rhombohedral HgRhF6 (mercury rhodium fluoride) (R-3) by vdW-DF-C09 -> calculated VBM–CBM gap 0.00 eV
tetragonal CoPt2Fe2 intermetallic (I4mm) by rev-vdW-DF2 -> mean density of states in a window of roughly ±0.2 eV centred on EF 0.828 states/eV per atom, spin polarisation of the electronic states near the Fermi level -46.67 %, maximum spin magnetic moment on a single atom 2.856 μB
BaTl2Te4 (Cccm) by rev-vdW-DF2 -> atomic volume 39.5 Å^3/atom
CeNi2B2C (I4/mmm) by PET-OMat-S (machine-learned potential) -> lowest optical phonon frequency at Γ (imaginary shown as negative) 129.1 cm⁻¹
tetragonal Ba2SiO4 (I4/mmm) by r²SCAN+D3(BJ) -> lowest optical phonon frequency at Γ (imaginary shown as negative) -240.9 cm⁻¹, average ε∞ 3.965, zero-frequency electronic refractive index (directional average) 1.991, linear birefringence (e-ray index minus o-ray index) -0.037; vs measured: Ba2SiO4 (Pnma): refractive index 1.81 (at 589 nm, least principal value)
tetragonal FePt2Pd intermetallic (P4/mmm) by DFT-HSE06 (remark: not the ground state; without LO-TO splitting) -> highest phonon wavenumber at q = 0 (without LO–TO splitting) 256 cm⁻¹
alpha-quartz GeO2 (P3_121), +1.6% strain along the [1-100] axis, no transverse cell relaxation by HSE12s -> calculated lowest direct bandgap 5.927 eV; vs measured: unstrained GeO2 (hexagonal, quartz type, P3121): band gap 6.6 eV
cubic Hf2VW intermetallic (Fm-3m) by DFT-PBEsol (remark: without LO-TO splitting) -> highest phonon wavenumber at q = 0 (without LO–TO splitting) 191 cm⁻¹
δ′-Ti2N (I4_1/amd), biaxially strained by +1% in the (001) plane by DFT-HSE06 -> atomic volume 12.6 Å^3/atom; vs measured: unstrained Ti2N (I41/amd): volume 12.58 Å³/atom (diffraction)
orthorhombic Ir2RhPt intermetallic (Pmm2) by DFT-r2SCAN -> electron-phonon resistivity at 300 K 7.6 micro-ohm cm
tetragonal AuTaF6 (gold tantalum fluoride) (P4_2/mcm) by DFT-HSE06 -> calculated VBM–CBM gap 3.61 eV
CsYS2 (P63/mmc) by DFT-PBEsol (remark: without LO-TO splitting) -> highest phonon wavenumber at q = 0 (without LO–TO splitting) 303 cm⁻¹
In3P2As (C222) by DFT (LDA) -> ΔHf -0.21 eV/atom
hexagonal Ag2B (silver boride) (P6_3/mmc) by DFT-r2SCAN -> ΔHf 0.80 eV/atom
orthorhombic H5NI2 (Imm2) by PBEsol+D3(BJ) -> bulk modulus B0 16 GPa
rhombohedral CsNa2LaCl6 (cesium sodium lanthanum chloride) (R3), lattice fixed to that of CsNa2YCl6 by DFT-r2SCAN -> static relative permittivity 5.9
tetragonal FrRb2TaO4 (francium rubidium tantalum oxide) (I-42m) by PBEsol+SOC -> calculated lowest direct bandgap 3.235 eV
tetragonal Pb3Si5 (lead silicide) (I-42m) by DFT (LDA) -> C33 90.27 GPa, C44 43.78 GPa, Voigt-Reuss-Hill Poisson ratio ν_VRH 0.253, longitudinal sound speed in the polycrystalline material 4.176 km s⁻¹, transverse elastic wave velocity in the polycrystal 2.402 km s⁻¹, elastic-constant Debye temperature TD 266.4 K
tetragonal WAgGa intermetallic (P4/nmm) by DFT-PBEsol -> ΔHf 0.07 eV/atom
Mg3BN3 (P63/mmc), +1.5% biaxial strain in the (0001) plane by DFT-r2SCAN (remark: without LO-TO splitting) -> highest phonon wavenumber at q = 0 (without LO–TO splitting) 1837 cm⁻¹
Al2GeSe (I-42d) by SevenNet-0 (machine-learned potential) -> ΔHf -0.39 eV/atom
Hg6SSeTe4 (P3m1) by Stillinger-Weber (force field) (remark: without LO-TO splitting) -> highest phonon wavenumber at q = 0 (without LO–TO splitting) 316 cm⁻¹
orthorhombic GaAl3Sb3As (Pmm2) by PBE0-1/3 -> calculated lowest direct bandgap 2.373 eV
IrCuAl4 (C2/m) by optB88-vdW -> ΔHf -0.38 eV/atom